First-principles data

Q: What does r2SCAN give for PbSnSeTe (No. 156) (same cell size and shape as PbHgSeTe) (remark: doubtful)?
A: The density of states within about 0.2 eV of the Fermi level is 0.073 states/eV per atom.

Q: What does PBEsol give for MnIrGa2 (P4/mmm) (+0.5% uniaxial strain along [100])?
A: The volume is 13.4 Å³ per atom.

Q: What does PET-OMat-S (machine-learned potential) give for ordered Sn0.5Si1.5GeC (No. 38) (remark: without LO-TO splitting)?
A: The top optical phonon is 728 cm⁻¹.

Task: estimate the PBE result for ScCu4In3O8 (No. 12) (biaxially strained by -1.6% in the (001) plane).
Answer: lattice constant a 11.64 Å, lattice constant b 3.264 Å, lattice constant c 11.67 Å, density 5.834 g/cm³, mean distance to the nearest neighbour 1.926 Å and shortest distance from Sc to its first shell of neighbours 2.130 Å

Task: estimate the PBE result for CaSnO2S (P4/mmm) (on the lattice of CaTiO2S).
Answer: shear modulus (Hill average) 72.99 GPa, Young's modulus (Hill average) 192.0 GPa, elastic constant C11 423.4 GPa, elastic constant C12 140.8 GPa and elastic constant C13 71.54 GPa

Q: What does PBE give for PbZnSSe (No. 156) (same cell size and shape as CdZnSSe)?
A: The lowest optical phonon at the zone centre (negative if imaginary) is -30.23 cm⁻¹.

Task: estimate the optB88-vdW result for ScSnGeSbSe5 (No. 156) (biaxially strained by +1% in the (0001) plane) (remark: doubtful: it includes the strain energy of another functional's geometry).
Answer: energy relative to the unstrained cell 1.672 meV/atom

Measurements on RuP4 (P-1) find a volume of 15.44 Å³/atom (diffraction).
Task: estimate the PBE result for alpha-RuP4 (P21/c).
Answer: volume 15.6 Å³ per atom

Task: estimate the r2SCAN result for ZrSn2N4 (No. 6) (remark: doubtful).
Answer: hole mass (harmonic mean over directions) 1.548 m_e

Q: What does LDA give for Ti2SiN (No. 166) (biaxially strained by +2.25% in the (11-20) plane)?
A: The theoretical band gap is 0.00 eV.

Task: estimate the PBEsol result for W3Ge2Si4 (No. 42) (biaxially strained by +0.8% in the (010) plane).
Answer: volume 14.1 Å³ per atom

Measurements on unstrained TiO2 (anatase, I41/amd) find a smallest direct gap of 3.5 eV.
Task: estimate the HSE06 result for TiO2 (P42/mnm) (on the lattice of HfO2).
Answer: theoretical smallest direct gap 2.944 eV